Task: estimate the hybrid DFT (HSE06) result for SNAS (Sr3Al3NbSi2O14).
Answer: calculated lowest direct bandgap 5.68 eV and bandgap calculated with spin–orbit coupling (SOC) 5.64 eV

Task: estimate the hybrid DFT (HSE06) result for Li2MgMn3O8 (space group P4332).
Answer: calculated lowest direct bandgap 3.95 eV

Task: estimate the hybrid DFT (HSE06) result for Mg2TiO4 (space group P4122).
Answer: calculated lowest direct bandgap 5.23 eV and bandgap calculated with spin–orbit coupling (SOC) 5.22 eV

Task: estimate the hybrid DFT (HSE06) result for Na2TlInCl6 (space group R3, no. 146).
Answer: calculated lowest direct bandgap 4.43 eV, bandgap calculated with spin–orbit coupling (SOC) 4.29 eV and calculated min. direct gap (incl. SOC) 4.39 eV

Task: estimate the hybrid DFT (HSE06) result for SrZn(OH)4·H2O (space group P-1).
Answer: calculated lowest direct bandgap 5.56 eV and bandgap calculated with spin–orbit coupling (SOC) 5.55 eV

Q: What does GW (G0W0@r²SCAN) give for Rh2O3(II)-type aluminium oxide?
A: The calculated lowest direct bandgap is 8.99 eV, the Z factor at the valence band edge is 0.82 and the spectral weight of the quasiparticle peak at the CBM is 0.86.
When Al2O3 (R-3c) is measured, the band gap is 9.57 eV (at an unstated temperature, by vacuum ultraviolet spectroscopy).

Q: What does r²SCAN+U give for RbMn3FeO8 (space group Cm, no. 8)?
A: The calculated lowest direct bandgap is 1.67 eV.

Task: estimate the hybrid DFT (HSE06) result for K2MgUS4 (space group P2/m, no. 10).
Answer: calculated lowest direct bandgap 2.38 eV

Task: estimate the hybrid DFT (HSE06) result for LaAsS3 (space group P21/m).
Answer: calculated lowest direct bandgap 2.34 eV and bandgap calculated with spin–orbit coupling (SOC) 2.34 eV

Task: estimate the hybrid DFT (HSE06) result for K3CuZn2F9 (space group C2/m, no. 12).
Answer: calculated lowest direct bandgap 4.01 eV

Task: estimate the GW (G0W0@r²SCAN) result for Ba2PtH6 (space group Cmce, no. 64).
Answer: calculated lowest direct bandgap 3.07 eV, Z factor at the valence band edge 0.76, spectral weight of the quasiparticle peak at the CBM 0.80, bandgap calculated with spin–orbit coupling (SOC) 2.95 eV and calculated min. direct gap (incl. SOC) 2.97 eV

Q: What does r²SCAN+rVV10 give for C2H6ClCuN7 (space group P21/c)?
A: The calculated lowest direct bandgap is 1.12 eV.